DFT results

Mg2CrTaN4 (space group P2/m) | DFT (PBEsol) | largest spin moment on one atom 2.409 μB
La2NiO4 (space group #139) | HSE06 hybrid DFT | largest spin moment on one atom 1.651 μB [lab value: La2NiO4 (P42/ncm): ordered moment 1.7 μB (for Ni, roughly)]
CaCu3O4 (space group #65), -1.5% uniaxial strain along [010], other dimensions held | r²SCAN+D3(BJ) | largest spin moment on one atom 0.570 μB
Ba2Mn2O5 (space group #123) | HISS (remark: not the ground state) | largest spin moment on one atom 3.467 μB
VIn2AlO6 (space group R3) | HSE12s | largest spin moment on one atom 1.872 μB
CrPt2In (space group #123) | AM05 | largest spin moment on one atom 3.675 μB
NpCl4 (space group #141) | HSE06 hybrid DFT | largest spin moment on one atom 2.890 μB
Mg3CoO4 (space group #65) | DFT (PBEsol) | largest spin moment on one atom 2.529 μB
SnVF5 (space group #71), spins ferromagnetic | r2SCAN meta-GGA (remark: doubtful: differences from other cells or methods may come from unequal k-meshes, smearings or other settings) | largest spin moment on one atom 1.623 μB
NdSH (space group P4/nmm) | LDA (VWN) | largest spin moment on one atom 3.053 μB
KMoOsO6 (space group #149), on the lattice of KCrOsO6 | DFT (PBEsol) (remark: doubtful: two programs disagree under PBEsol) | largest spin moment on one atom 1.718 μB
Ba3Fe2GeO9 (space group P-3m1), on the lattice of Ba3Fe2SnO9 | M06-SX | largest spin moment on one atom 3.985 μB
CdNiO2 (space group Pmmm) | TASK | largest spin moment on one atom 1.643 μB
Mo2VTe4 (space group #2) | r2SCAN meta-GGA (remark: doubtful) | largest spin moment on one atom 2.577 μB
Mn2GeBr6 (space group P-31c) | r2SCAN meta-GGA | largest spin moment on one atom 4.409 μB
Eu2H3Cl (space group P-3m1) | LDA+U | largest spin moment on one atom 6.737 μB
CoCu3 (space group #129) | BEEF-vdW (remark: doubtful) | largest spin moment on one atom 1.525 μB
Cs2RbVF6 (space group #2) | PBE+U | largest spin moment on one atom 1.890 μB
Fe4CoSe8 (space group C2/m) | HISS | largest spin moment on one atom 3.267 μB
NiTaF6 (space group #12) | rev-vdW-DF2 | largest spin moment on one atom 0.993 μB
Mn3AsCl2Br (space group #6), on the lattice of Cd3AsCl2Br | HSE06 hybrid DFT | largest spin moment on one atom 4.588 μB
CeBr3 (space group #176) | DFT-LDA | largest spin moment on one atom 0.984 μB
K2BaIrO4 (space group #119) | SCAN | largest spin moment on one atom 1.652 μB
MgMn7S4Se4 (space group #156) | HSE06 hybrid DFT (remark: not the ground state) | largest spin moment on one atom 4.557 μB